When CdZn3O4 (P3m1) is calculated with PBE, the calculated widest DOS gap near the Fermi level E_F is 0.201 eV and the calculated HOMO-LUMO gap is 0.201 eV. In the lab, CdZn3O4 (alloy, P63mc) shows a band gap of 2.46 eV (film, near-band-edge luminescence). When Cd6Te3S2Se (Cm) is calculated with PBE (remark: doubtful: it includes the strain energy of another functional's geometry), the formation energy per atom is -0.52 eV/atom. When Sc4InN5(010) surface (Immm) (d_slab = 6.8 Å) is calculated with LDA (remark: doubtful: it includes the strain energy of another functional's geometry), the surface energy γ is 1.44 J m⁻². We ran PBEsol on the neutral V_N defect (site 2 of 4) in SiGe2N4 (P2_1/m) (pure-element reservoirs, 28-atom supercell) (remark: doubtful) and found that its E_form is 4.20 eV. We ran PBEsol on the neutral Al_i defect in GaAl4As3Sb2 (Cm) (calculated in a cell of 30 atoms) and found that its calculated HOMO-LUMO gap is 0.000 eV. When Mg2Zn4S3Te3(010) surface (Cm) (d_slab = 18.5 Å) is calculated with HSE06@PBE, the calculated band-gap energy is 2.17 eV. When NbMoN2 (P6_3/mmc) is calculated with PW91, the density of states within about 0.4 eV of the Fermi energy is 0.303 states/eV per atom. When Sb substituting for Si (site 2 of 3) in 6H-SiC (P63mc) (1 in 24) is calculated with HSE06, the calculated widest DOS gap near the Fermi level E_F is 2.579 eV and the calculated HOMO-LUMO gap is 0.000 eV. Experiment gives undoped SiC (6H, P63mc) a band gap of 3.0 eV (300 K). We ran PBE on Sb substituting for Hg in Pt2HgSe3 (P-3m1) (16.7% Sb) and found that its density of states within about 0.4 eV of the Fermi energy is 0.208 states/eV per atom. We ran HSE06 on the (11-20) surface of CuPt-ordered GaAlAs2 (R3m) (8.0 Å film) and found that its E_vac − E_VBM is 5.58 eV. When monoclinic gallium monotelluride is calculated with PBE+D3(BJ), the atomic volume is 29.5 Å^3/atom. Experimentally, it has a volume of 29.94 Å³/atom (diffraction). When a thin film exposing the (110) face of CaTe (calcium monotelluride) (t ≈ 9 Å, outermost Ca atoms replaced with Mg) is calculated with HSE06, the calculated band-gap energy is 1.62 eV. When a sheet of AlSe (C2/m) (2 layers) is calculated with r2SCAN, the electron affinity χ is 3.42 eV. When the (001) surface of TiGe2O6 (C2/c) (10.5 Å film) is calculated with HSE06, the calculated band-gap energy is 4.39 eV. When NiAs-type SnCu(10-10) surface (d_slab = 10.9 Å) is calculated with SevenNet-0 (machine-learned potential), the surface energy γ is 0.53 J m⁻². When the neutral Pt_Au defect (next to 4 Au and 8 Pt) in Pt5Au3 (I4/mmm) (calculated in a cell of 32 atoms) is calculated with PBE, the density of states within about 0.4 eV of the Fermi energy is 0.978 states/eV per atom.